PBE predicts that a neutral vacancy on the Zn sublattice (site 2 of 4) in Cd4STe7Zn4 (P1, triclinic) (simulation box of 32 atoms) has an average outward movement of the atoms coordinating the defect site of 0.022 angstrom and a largest atomic shift in the host crystal of 0.261 angstrom. PBE gives the (010) surface of TiMo2 (Fmmm) (4.6 Å film) a DOS within ~0.2 eV of E_F of 1.550 states/eV per atom. r²SCAN+rVV10 predicts that a free-standing 2D crystal of AgBiCl2O (Cmcm, orthorhombic) (1 monolayer) has a m_e* of 0.47 m_0. PBEsol gives the (11-20) surface of MgCdZn2S4 (P3m1) (7.8 Å film) a mean nearest-neighbour distance of 2.316 angstrom, a film thickness (nucleus to nucleus) of 6.521 angstrom and a smallest interatomic separation of 2.240 angstrom. HSE06 predicts that a (11-20)-oriented slab of germanium(II) telluride (GeTe) (t ≈ 8 Å, outermost Ge atoms replaced with Sn) (remark: doubtful: the step to a band edge, which was taken from another method's bands, may not hold here) has an EA of 3.65 eV. PBE predicts that a neutral Fe vacancy in FeAs2 (Pnnm) (24-atom cell, As-rich) has a ΔE_f of 1.36 eV. r²SCAN+D3(BJ) gives Al substituting for Zn in CdH4O4Zn (P2/m, monoclinic) (sublattice concentration 1/4) a lattice parameter along the a axis of 4.590 angstrom, a unit-cell parameter b of 3.301 angstrom, a lattice parameter c of 5.860 angstrom, a mean distance between the dopant and its 6 nearest neighbours of 1.925 angstrom and an atomic volume change ΔΩ/Ω_0 of 0.736 %. LDA gives the (010) surface of HfTiGe2 (Amm2) (7.7 Å film) a vacuum work function of 3.87 eV. r2SCAN predicts that In substituting for Al (next to 8 Al, 2 Ti and 2 W) in Al6TiW (C2/m, monoclinic) (sublattice concentration 1/18) has a DOS within ~0.4 eV of E_F of 0.255 states/eV per atom. PET-OMat-S+D3(BJ) (machine-learned potential) predicts that CdS2Se2Zn3 (P3m1, trigonal) has a wavenumber of the lowest-lying optical phonon at the Brillouin zone centre (negative if imaginary) of 35.57 cm⁻¹. PBE predicts that Fe substituting for Ni in CuNiZn2 (Pmmm, orthorhombic) (-2.4% (010) epitaxial strain ({001} in tetragonal indexing), dopant fraction 1/8) has a DOS within ~0.4 eV of E_F of 0.413 states/eV per atom, a spin polarization P close to the Fermi level of -8.45 %, a total spin moment m_s of the cell of 2.001 μ_B and a maximum local spin moment of 2.238 μ_B. HSE06@PBE predicts that Al2GaIn3N6 (P3m1, trigonal) has a computed width of the largest electronic gap close to E_F of 1.512 eV and a computed energy separation between the highest filled and lowest empty states of 1.512 eV. Experiment gives LaMnSi2 (Cmcm) a saturation moment per atom of 0.45 μB (powder, 4.2 K, magnetisation extrapolated to infinite field). PBE gives LaMnSi2 (Cmcm, orthorhombic) a net magnetization of 0.47 μ_B/atom. PBE predicts that the (11-20) surface of BaCuP (P63/mmc) (8.5 Å film) has an ionization potential of 2.90 eV. PBE+rVV10L predicts that L12 FePt3 (remark: not the ground state; doubtful) has a DOS within ~0.4 eV of E_F of 1.037 states/eV per atom and a spin polarization P close to the Fermi level of -34.48 %. PBEsol predicts that Ca3MnO4(010) surface (C2/m, monoclinic) (film thickness 5.0 Å) has a mean nearest-neighbour distance of 2.095 angstrom, a film thickness (nucleus to nucleus) of 3.324 angstrom and a smallest interatomic separation of 1.902 angstrom. PBE gives Sb substituting for Te in a sheet of STeW (8.33% Sb-doped) a thickness between the outermost atoms of 3.450 angstrom, a mean distance between the dopant and its 3 nearest neighbours of 2.789 angstrom and a relative change in area per atom of 0.574 %. PBEsol gives the (100) surface of TaNb (P21/m) (8.4 Å film) a DOS within ~0.2 eV of E_F of 1.258 states/eV per atom. PET-OMat-S (machine-learned potential) predicts that a neutral vacancy on the Si sublattice (site 5 of 7) in GeSi7 (Cm, monoclinic) (32-atom supercell, Ge-rich conditions) (remark: doubtful: the cell, or its vacuum, may be too small for this result) has a ΔE_f of 3.09 eV. r²SCAN+rVV10 gives a (0001)-oriented slab of Pd2Rh (approx. thickness: 14 Å, orientation: {111} (parent cubic basis), substitution: Cu for outermost Pd) a DOS within ~0.2 eV of E_F of 1.002 states/eV per atom, a spin polarization P close to the Fermi level of -43.16 % and a maximum local spin moment of 0.825 μ_B. r²SCAN+D3(BJ) predicts that the (110) surface plane of copper diphosphide (CuP2) (P2_1/c, monoclinic) (film thickness 7.1 Å) (remark: doubtful: it includes the strain energy of another functional's geometry) has a γ_surf of 1.06 J/m2. When Ga0.5In0.5P (alloy, F-43m) is measured, the band gap is 1.85 eV (direct). HSE06@PBE predicts that GaInP2 (P3m1, trigonal) has a computed lowest direct band-gap energy E_dir of 1.440 eV. Experiment gives H2MgO2 (P-3m1) an electronic permittivity of 2.5 (brucite, single crystal, along c, square of measured refractive index), a refractive index of 1.559 (brucite, at 589 nm) and a size of the birefringence of 0.02 (brucite, single crystal, at 589 nm). PBE+D3(BJ) predicts that brucite (H2MgO2) has a mean clamped-ion dielectric constant of 2.641, a long-wavelength index of refraction (isotropic average) of 1.625 and a birefringence (n_e − n_o) of -0.006. PBEsol gives As2Ni4Zr(001) surface (P4_2/mnm, tetragonal) (film thickness 7.4 Å) a mean nearest-neighbour distance of 2.366 angstrom, a film thickness (nucleus to nucleus) of 5.916 angstrom and a smallest interatomic separation of 2.279 angstrom.